At the DFT-PBEsol level, Ta3AlSi5 (201) [C2] shows a surface energy of 2.3 J/m2.
At the r²SCAN+rVV10 level, Na3Ba4SiO [I4/mcm] shows a shear modulus of 7 GPa and a Young's modulus of 18 GPa.
According to r²SCAN+rVV10, potassium hexahydroxoplumbate(IV) (K2Pb(OH)6) [R-3] has a formation energy of -1.3 eV/atom.
According to DFT-HSE06, Li3Ga3N4 [R3m] has a volume of 10 Å³/atom.
According to DFT-r2SCAN, Ruddlesden-Popper Sr2TiO4 [I4/mmm] (no spin) has a volume of 14 Å³/atom. Experimentally, Sr2TiO4 (I4/mmm) has a volume of 13.58 Å³/atom (diffraction).
At the DFT-r2SCAN level, Zr3Ir4Si4 [Immm] shows a bulk modulus of 222 GPa.
According to DFT-r2SCAN, RhPt6Ge [Fm-3m] has an energy above competing phases of 66 meV/atom and a states at Fermi level of 1.06 per eV per atom.
According to r²SCAN+U+rVV10, copper(I) perrhenate (CuReO4) [Pbcn] has a density of 7.50 g/cm³ and an energy above competing phases of 31 meV/atom. Experimentally, CuReO4 (phase not stated) has a density of 5.7 g/cm³.